First-principles data

formula	space group	system	functional	remark	result	measured
rhombohedral AuAgCl6	R-3	-	WC	-	volume 22.1 A^3/atom	-
α-AgGaO2	R-3m	-	LDA	-	volume 11.7 A^3/atom	AgGaO2 (Pna21): volume = 13.59 Å³/atom (293 K, diffraction)
orthorhombic V2Mn3Al	Cmmm	-	PBEsol	doubtful; without LO-TO splitting	top zone-centre optical mode 432 1/cm	-
InGa2P2Sb	Cm	on the lattice of InGa2As2Sb	AM05	-	calculated bandgap 0.00 eV	-
trigonal Pb2Zn2S3Te	P3m1	-	PBEsol	-	calculated bandgap 0.26 eV	-
monoclinic Au2SiS3	Cc	-	optB88-vdW	-	me* 0.44 mₑ	-
orthorhombic CdZn2Se3	Imm2	at 1 GPa	HISS	-	calculated smallest direct gap 2.446 eV	-
Hf2N2Se	C2/m	-	r2SCAN	-	calculated bandgap 0.94 eV	-
trigonal Mo3TiC2Sn2	P3m1	-	HSE06	-	N(E) within ~0.2 eV of EF 0.401 states/eV per atom	-
tetragonal lithium yttrium fluoride	P4/mmm	-	G0W0+BSE	-	ground-state direct-exciton binding energy 1.931 eV; optical gap (lowest bright exciton) 9.677 eV; n_BSE(589 nm) 1.530	LiYF4 (I41/a): refractive index = 1.448 (at 1053 nm)
trigonal Ga2AlBSb4	P3m1	-	SCAN	doubtful: it includes the strain energy of another functional's geometry	heat of formation 0.11 eV/atom	-
tetragonal YCu4Ga2	I4/mmm	-	PET-OMat-S (machine-learned potential)	-	Hill-averaged shear modulus GH 42.11 GPa; Hill-averaged Young's modulus 111.0 GPa; C11 174.3 GPa; C12 72.17 GPa; C13 55.15 GPa; C33 198.8 GPa	-
rhombohedral Ga5N2As2Sb	R3m	-	HSE12s	-	volume 18.9 A^3/atom	-
Cs2HfCl4Br2	I4/mmm	-	HSE06	-	volumetric mass density 3.878 g/cm^3; average nearest-neighbor distance 2.800 Å; unit-cell parameter a 7.698 Å; c-axis length 10.78 Å; mean Cs–neighbor distance (12 nearest neighbors) 3.843 Å	-
AlB2	P6/mmm	+2.4% uniaxial strain along [11-20]	HSE06	-	minimum optical phonon frequency ω_min at the Γ point (imaginary modes negative) 269.5 1/cm	-
scheelite-type calcium molybdate	I4_1/a	(110) plane strained biaxially by +3%	r2SCAN	-	calculated bandgap 3.76 eV	unstrained CaMoO4 (I41/a): band gap = 3.87 eV (powder, optical band gap)
tetragonal In4AlP5	I-4m2	-	GFN1-xTB (tight binding)	-	bulk elastic modulus 69 GPa	-
rhombohedral Nb2WAl3	R-3m	-	SevenNet-l3i5 (machine-learned potential)	-	bulk elastic modulus 171 GPa	-
tetragonal CrMoPt8	P4/m	-	PET-OMat-S (machine-learned potential)	-	heat of formation -0.23 eV/atom	-
tetragonal WSe2O	P4/mmm	-	LDA	doubtful: the cell and its end members may not have kept one structure	excess enthalpy over a mechanical mixture of Pm-3m WO3 and Pm-3m WSe3 -51.26 meV per atom	-
monoclinic Ca5B3O9F	Cm	ε_[010] = +1.5%, uniaxial	r2SCAN+D3(BJ)	-	calculated smallest direct gap 4.896 eV	-
hexagonal manganese carbodiimide	P-6m2	-	r2SCAN	-	bulk elastic modulus 104 GPa	-
Zr2Pt2GaSb	I-42d	-	PET-OMAD-S (machine-learned potential)	-	minimum optical phonon frequency ω_min at the Γ point (imaginary modes negative) 97.73 1/cm	-
rhombohedral Sr2IrNi	R3m	-	vdW-DF2	-	N(E) within ~0.2 eV of EF 1.465 states/eV per atom; average electron speed at the Fermi level 1.879 10⁵ m/s	-